Compound, Space group, Method, Volume [Å³ per atom], experimental value
Pd3P2S8, P-3m1, r²SCAN+D3(BJ), 22.7, volume = 22.54 Å³/atom (diffraction)